First-principles data

According to PBE+U, Cd2MnNb2O8 (space group C2/c) has a formation energy of -2.40 eV per atom.

According to PBE+U, intermetallic Gd5Co6In11 (space group No. 65) has a lattice constant a of 14.61 Å, a lattice constant b of 14.65 Å and a lattice constant c of 4.340 Å.

According to r2SCAN meta-GGA, CrB-type YbSi has a formation energy of -0.73 eV per atom. Experimentally, it has a formation enthalpy of -102.2 kJ/mol, or -0.5296 eV/atom (298 K, Knudsen effusion mass spectrometry and weight loss).

According to DFT (PBEsol), rhombohedral BiAgSe2 (+3.6% uniaxial strain along [11-20], other dimensions held) has an energy relative to the unstrained cell of 9.364 meV/atom and a uniaxial stress, positive in tension of 3.380 GPa.

According to DFT (PBEsol), the cadmium zinc tungsten oxide CdZnW2O8 (space group No. 3) (+1% uniaxial strain along [010]) has a longest distance from Cd to its first shell of neighbours of 2.347 Å and a mean transverse strain of -0.292 %.

At the DFT (PBE) level, intermetallic Ta3Nb4Ru7 (space group No. 99) (+1.5% biaxial strain in the (001) plane) (remark: doubtful) shows an energy relative to the unstrained cell of 5.222 meV/atom.

At the PBE0@PBE level, the magnesium zinc oxide MgZn5O6 (space group No. 156) shows a calculated band gap of 3.43 eV.

According to DFT (PBEsol), the gold chromium oxide AuCrO2 (space group No. 12) has a mean electron effective mass of 0.85 electron masses.

At the SCAN level, OsCo (space group Pm-3m) shows a density of states within about 0.2 eV of the Fermi level of 0.765 states/eV per atom, a mean Fermi velocity of 5.845 10⁵ m/s, a spin polarisation near the Fermi level of -16.50 % and a largest spin moment on one atom of 1.715 μB.

According to PET-OMat-S (machine-learned potential), Zn3Hg2SeTe4 (space group No. 44) (-3% biaxial strain in the (001) plane) has an energy relative to the unstrained cell of 8.877 meV/atom and a mean in-plane stress, positive in tension of -1.559 GPa.

At the r2SCAN meta-GGA level, intermetallic RhCo (space group No. 166) shows a density of states within about 0.2 eV of the Fermi level of 1.024 states/eV per atom, a mean Fermi velocity of 4.263 10⁵ m/s, a spin polarisation near the Fermi level of -62.59 % and a largest spin moment on one atom of 2.112 μB.

According to DFT (PBEsol), intermetallic AuCuSn2 (space group No. 12) has a density of states within about 0.4 eV of the Fermi level of 0.367 states/eV per atom.

At the DFT (PBE) level, intermetallic Pd3Zn3Al2 (space group No. 25) (at 6 GPa) shows a volume of 14.1 Å³ per atom.

At the DFT (PBEsol) level, intermetallic W2RhCo5 (space group No. 38) shows a net magnetic moment of 0.19 μB per atom.

According to DFT-LDA, Mg4Zn3O7 (space group Cm) (remark: doubtful: it includes the strain energy of another functional's geometry) has a formation energy of -2.65 eV per atom.

At the DFT (PBEsol) level, intermetallic Fe3Co2Ni (space group No. 65) (+3% uniaxial strain along [100]) shows a lattice constant a of 3.909 Å, a lattice constant b of 11.64 Å, a lattice constant c of 2.899 Å, a density of 8.661 g/cm³, a mean distance to the nearest neighbour of 2.417 Å and a shortest distance from Fe to its first shell of neighbours of 2.405 Å.

According to DFT-LDA, a 2D form of ZnGeBr6 has an electron affinity of 5.63 eV.

At the r2SCAN meta-GGA level, intermetallic TiWAl6 (space group No. 123) shows a density of states within about 0.2 eV of the Fermi level of 0.256 states/eV per atom, a shear modulus (Hill average) of 106.2 GPa, a Young's modulus (Hill average) of 253.2 GPa, an elastic constant C11 of 239.6 GPa, an elastic constant C12 of 118.0 GPa and an elastic constant C13 of 57.46 GPa.

According to DFT (PBEsol), the gallium aluminum phosphide Ga5AlP6 (space group No. 156) (+1% uniaxial strain along [1-100]) has a mean electron effective mass of 0.17 electron masses.

At the MACE-MPA-0 (machine-learned potential) level, Mn2Al2PbSn (space group P4mm) shows a volume of 18.4 Å³ per atom.

At the DFT (PBE) level, the potassium lithium sulfide K5LiS3 (space group No. 189) shows a formation energy of -0.98 eV per atom.

At the PET-MAD-S 1.6 (machine-learned potential) level, alpha-Ge shows an energy relative to the lonsdaleite structure of -18.26 meV/atom.

At the SevenNet-0 (machine-learned potential) level, Ga (space group Cmce) (-3.6% biaxial strain in the (001) plane, other dimensions held) (remark: doubtful: it relaxed to a cell whose proportions differ from the given one's by over 8%; without LO-TO splitting) shows a highest zone-center phonon frequency of 207 cm⁻¹. Experiment gives unstrained Ga (Cmce) a highest zone-centre phonon of 246 cm⁻¹ (Raman scattering).

At the revPBE level, BiY3O4Se2 (space group No. 38) shows a hole mass (harmonic mean over directions) of 0.627 m_e.

According to HSE06 hybrid DFT, the lanthanum lutetium oxide LaLuO3 (space group No. 156) (-0.8% biaxial strain in the (0001) plane) has a calculated smallest direct gap of 6.034 eV. In the lab, LaLuO3 (Pnma) shows an optical gap of 5.6 eV (at an unstated temperature, on a single crystal).

According to optB88-vdW, In2NAs (space group R3m) (-3% biaxial strain in the (11-20) plane) (remark: doubtful) has a mean Fermi velocity of 3.692 10⁵ m/s.

At the TPSS level, Mg6Sb3As (space group No. 166) (at 3 GPa) shows a volume of 26.2 Å³ per atom.

At the LAK level, GeCP2H5I3 (space group Amm2) (on the lattice of SnCP2H5I3) shows a calculated smallest direct gap of 1.763 eV.

According to DFT (PBE), the barium magnesium chloride Ba2MgCl6 (space group No. 164) has a formation energy of -2.25 eV per atom.

According to DFT-LDA, eta-Fe5Si3 has a density of states within about 0.4 eV of the Fermi level of 0.998 states/eV per atom, a spin polarisation near the Fermi level of -30.51 % and a largest spin moment on one atom of 1.611 μB. When it is measured, the ordered moment is 1.05 μB (D8_8 (Mn5Si3 type), for Fe, 0 K, 4d site).

At the GFN1-xTB (tight binding) level, wurtzite BP shows an energy relative to the zinc blende structure of 18.68 meV/atom.

At the revPBE level, Sr2MgWO6 (space group P4/mbm) (remark: doubtful: it includes the strain energy of another functional's geometry) shows an energy relative to the I4/m order of 182.8 meV/atom.